Calculated properties

## Ba₂AlGeP (P2₁/m), in the Ba₂AlSnP lattice
PBE0 results
computed smallest valence-to-conduction band gap at the same k-point: 1.552 eV

## NbWSi₃C₅ (P3m1)
SevenNet-l3i5 (machine-learned potential) results
lowest zone-center optical phonon frequency (negative if imaginary): 48.80 1/cm

## Hf₃SbN (Pm3̄m)
r²SCAN+rVV10 results
electronic density of states near the Fermi level (within about 0.2 eV): 1.257 states/eV per atom

## NiAs-type NbS (P63/mmc), -0.75% uniaxial strain along [11-20]
hybrid DFT (HSE06) results
electronic density of states near the Fermi level (within about 0.2 eV): 0.537 states/eV per atom
mean magnitude of the group velocity on the Fermi surface: 6.642 10⁵ m/s
strain energy per atom: 0.445 meV per atom
σ (uniaxial, tension positive): -1.373 GPa

## C4H4O2 (P21)
r²SCAN+D3(BJ) results
computed smallest valence-to-conduction band gap at the same k-point: 3.922 eV

## ScAl₂BN₄ (P2/m), in the GaAl₂BN₄ lattice
hybrid DFT (HSE06) results
computed smallest valence-to-conduction band gap at the same k-point: 3.022 eV

## CaTiP2O8 (C2/m)
hybrid DFT (HSE06) results
volume: 12.3 Å3/atom

## Mo₂Co (I4/mcm)
DFT (r2SCAN) results
D_calc: 10.04 g/cm^3
mean distance to the closest neighbouring atom: 2.478 Å
a: 5.903 Å
lattice constant c: 4.762 Å
mean bond length between the Mo site and its 15 nearest neighbours: 2.872 Å

## ramsdellite titanium dioxide, under biaxial strain of +1% in the (100) plane
DFT (r2SCAN) results
volume: 11.5 Å3/atom
measured: unstrained TiO2 (Pnma): volume = 11.43 Å³/atom (diffraction)

## Sc₂ZrPd (P4/mmm)
MACE-MPA-0 (machine-learned potential) results
formation energy from the elements: -0.44 eV per atom

## La₈AsP₃Sb₄ (I4/mmm)
hybrid DFT (HSE06) results
computed E_gap: 0.00 eV

## Fe₅Tl (P4/mmm)
hybrid DFT (HSE06) results
computed E_gap: 0.00 eV

## Ge₃SeTe₂ (I4/mmm)
SevenNet-0 (machine-learned potential) results
B_0: 56 GPa

## 1T-HfTe2 (P-3m1), +1.6% uniaxial strain along [11-20]
r²SCAN+D3(BJ) results
volume: 31.0 Å3/atom

## MnLi₄Au (Cmmm)
DFT-PBEsol results
remark: not the ground state
net magnetic moment μ: 0.00 μB/atom

## ordered In₀.₅Al₀.₅Sb (Cm)
MACE-MPA-0 (machine-learned potential) results
formation energy from the elements: 0.04 eV per atom